Within r2SCAN, Au2Pt2Ba5 in Cmce is found to have a cell volume per atom of 33.7 A^3/atom. SnIn2CdP4 in I-42m was studied in r²SCAN+rVV10, where its cell volume per atom equals 25.4 A^3/atom. In3PtCa3Ge2 in P-62m was studied in r2SCAN, where its cell volume per atom equals 22.9 A^3/atom. Within r2SCAN, Zn7Rh in Fm-3m is found to have a cell volume per atom of 13.7 A^3/atom. InSbSe in P21/m was studied in r²SCAN+rVV10, where its cell volume per atom equals 29.2 A^3/atom. LuBa2O4 in I4/mmm was studied in r2SCAN, where its cell volume per atom equals 17.5 A^3/atom. Ir7Fe5 in I-4m2 was studied in r2SCAN, where its cell volume per atom equals 13.4 A^3/atom. Be2ZnTe3 in Imm2 was studied in r2SCAN, where its cell volume per atom equals 24.5 A^3/atom. Au2Ga3 in P-3m1 was studied in r²SCAN+rVV10, where its cell volume per atom equals 18.6 A^3/atom. Within r2SCAN, Ta3TiB8 in P6/mmm is found to have a cell volume per atom of 9.0 A^3/atom. HfZr2N3 in P-3m1 was studied in r2SCAN, where its cell volume per atom equals 11.9 A^3/atom. BiHgP in P3m1 was studied in optB86b-vdW, where its cell volume per atom equals 26.3 A^3/atom. Within PBEsol, V2Si in Pnma is found to have a cell volume per atom of 13.0 A^3/atom. perovskite gadolinium scandium oxide was studied in r2SCAN, where its cell volume per atom equals 12.5 A^3/atom. As measured, it has a volume of 12.47 Å³/atom (diffraction). Within r²SCAN+rVV10, Sc5AsSe5 in C2/m is found to have a cell volume per atom of 21.7 A^3/atom. Bi3In5 in I4/mcm (without spin polarization) was studied in r²SCAN+rVV10, where its cell volume per atom equals 28.2 A^3/atom. Within r²SCAN+rVV10, InNaGeSe4 in I-4 is found to have a cell volume per atom of 27.5 A^3/atom. NaScHfO4 in Pmc21 was studied in r2SCAN, where its cell volume per atom equals 12.1 A^3/atom. Within r2SCAN, In3Mg2Y in Cmmm is found to have a cell volume per atom of 23.6 A^3/atom. MgIn2N2 in R-3m was studied in r²SCAN+rVV10, where its cell volume per atom equals 14.4 A^3/atom. InCdPSe in R3m was studied in r²SCAN+rVV10, where its cell volume per atom equals 26.8 A^3/atom. Gd4Mo4O11 in Pbam was studied in r²SCAN+U, where its cell volume per atom equals 13.6 A^3/atom. Measurements on Gd4Mo4O11 (Pbam) find a volume of 12.93 Å³/atom (293 K, diffraction). Within r2SCAN, Ti2NaN3 in I4/mmm is found to have a cell volume per atom of 12.3 A^3/atom. Within vdW-DF-cx, Ca5Si7 in Cmcm is found to have a cell volume per atom of 21.6 A^3/atom. ordered MgGeAs1.5P0.5 in C2 was studied in r2SCAN, where its cell volume per atom equals 24.0 A^3/atom. MnGaAl3 in Imma was studied in r2SCAN, where its cell volume per atom equals 15.8 A^3/atom. AlB2-type NbB2 in P6/mmm was studied in r2SCAN, where its cell volume per atom equals 9.2 A^3/atom. Within r²SCAN+U, Li5Ni2P3O12 in P-1 is found to have a cell volume per atom of 10.4 A^3/atom. Sc2GeTe in R-3m was studied in r2SCAN, where its cell volume per atom equals 23.4 A^3/atom. VMnLiO4 in P4122 was studied in r²SCAN+U, where its cell volume per atom equals 10.5 A^3/atom. As measured, VMnLiO4 (Cmcm) has a volume of 11.45 Å³/atom (297 K, diffraction). Y3ONS2 in C2/m was studied in r2SCAN, where its cell volume per atom equals 19.4 A^3/atom. CrPtSbO6 in P21 was studied in r²SCAN+U, where its cell volume per atom equals 10.8 A^3/atom.